Computed values

Cs2TlScF6 (space group #225) by DFT-HSE06 -> calculated bandgap 6.29 eV
NaCaScO3 (space group #12) by DFT-HSE06 -> calculated bandgap 5.60 eV
Cu4TiSe4 (space group #215) by HSE06+D3 -> calculated bandgap 2.18 eV [observed: smallest direct gap 1.35 eV (cubic, Cu-disordered, powder, UV-Vis spectrophotometry)]
Mn2AlTi3O8 (space group R-3m) by DFT-r2SCAN -> calculated bandgap 0.27 eV
LuBiF6 (space group #187) by DFT-HSE06 -> calculated bandgap 7.01 eV
KSbO2 (space group #15) by DFT-HSE06 -> calculated bandgap 2.82 eV
Ba2PdTe (space group #166) by r2SCAN+rVV10 -> calculated bandgap 0.93 eV
CsAg2F7 (space group #26) by DFT-HSE06 -> calculated bandgap 2.30 eV